Calculated properties

| Compound | Space group | System | Theory | Result | lab value |
|---|---|---|---|---|---|
| Sr2Ag2ZrS5 | C2/m | (010) surface, 3.9 Å film | HISS | calculated smallest direct gap 4.299 eV | - |
| CdHg2Te3 | Cc | - | HISS | calculated smallest direct gap 0.722 eV | - |
| Cs2BaI4 | C2/m | - | LAK | calculated smallest direct gap 3.985 eV | - |
| GeSiO4(010) surface | Cmmm | film thickness 6.1 Å | PBEsol | calculated smallest direct gap 2.500 eV | - |
| Mg2CuInS4(100) surface | I-42m | film thickness 8.4 Å | HSEsol | calculated smallest direct gap 2.407 eV | - |
| MgSnO2(100) surface | Ama2 | film thickness 14.5 Å | HISS | calculated smallest direct gap 3.395 eV | - |
| Mo2S2SeTe | C2/m | nanosheet, layer count 3 | HSE06+D3 | calculated smallest direct gap 1.816 eV | - |
| SrAs2O6 | P63/mcm | - | HSE06 | calculated smallest direct gap 5.970 eV | - |
| Mg3Pb4Se7(100) surface | C2/m | film thickness 8.3 Å | HSE12 | calculated smallest direct gap 1.639 eV | - |
| Pb2SeTe(100) surface | Pmmn | film thickness 4.4 Å | HSE12 | calculated smallest direct gap 1.913 eV | bulk PbSe0.5Te0.5 (alloy, Fm-3m): band gap 0.3 eV (300 K, optical gap) |
| BaCaSn | - | (001)-oriented film, thickness ≈ 10 Å, Sr substituted for the outermost Ba | HISS | calculated smallest direct gap 0.801 eV | - |
| Sr2SbBr | - | (001)-oriented film, ~10 Å slab cut parallel to {100} of the cubic parent structure, with Bi occupying the outermost Sb sites | WC | calculated smallest direct gap 0.931 eV | - |
| In2SeS | Pmn21 | sheet, 1 layer | HISS | calculated smallest direct gap 2.909 eV | - |
| Ca2HfO4(100) surface | Pbam | film thickness 14.2 Å | HISS | calculated smallest direct gap 4.309 eV | - |
| ScAgTe2 | P-3m1 | - | HISS+SOC | calculated smallest direct gap 1.785 eV | - |
| ScAgSe2(010) surface | P212121 | film thickness 9.8 Å | r2SCAN+SOC | calculated smallest direct gap 1.577 eV | - |
| In2Al2P3As(11-20) surface | P3m1 | film thickness 10.1 Å | sX-LDA | calculated smallest direct gap 1.974 eV | - |
| CdHg2Se3 | Cc | (010) surface, 13.0 Å film | HISS | calculated smallest direct gap 1.457 eV | - |
| Na2TlPO4(100) surface | I-42m | film thickness 11.2 Å | HSE06 | calculated smallest direct gap 3.667 eV | - |
| Cd3Hg2Se5(11-20) surface | R3m | film thickness 4.3 Å | r2SCAN | calculated smallest direct gap 1.857 eV | - |
| InSbTe3 | Pnma | sheet, 2 layers | HSE06+D3(BJ) | calculated smallest direct gap 1.376 eV; hole mass (harmonic mean over directions) 0.357 m_e | - |
| NaLaSe2(11-20) surface | R-3m | film thickness 13.0 Å | TASK | calculated smallest direct gap 3.116 eV | - |
| YZnAsO(11-20) surface | R-3m | film thickness 7.8 Å | HSE06 | calculated smallest direct gap 1.887 eV | bulk YZnAsO (P4/nmm): band gap 1.9 eV (optical) |
| CaPdSeO6 | P312 | - | HISS | calculated smallest direct gap 4.488 eV; hole mass (harmonic mean over directions) 2.664 m_e | - |